Computed values

A (11-20) slab of MgZn3Te4 in P3m1 (6.5 Å film) was studied in GAM, where its calculated band gap equals 2.19 eV. Measurements on bulk MgZn3Te4 (alloy, F-43m) find a band gap of 2.4 eV (UV-vis-NIR transmittance).
Within DFT-r2SCAN, Ti3NSe in Cmcm is found to have a calculated band gap of 0.00 eV.
BaMgPH in P3m1 was studied in vdW-DF-cx, where its calculated band gap equals 1.86 eV.
Within DFT-HSE06, Be2Ge2PAs3 in C2 is found to have a calculated band gap of 1.35 eV.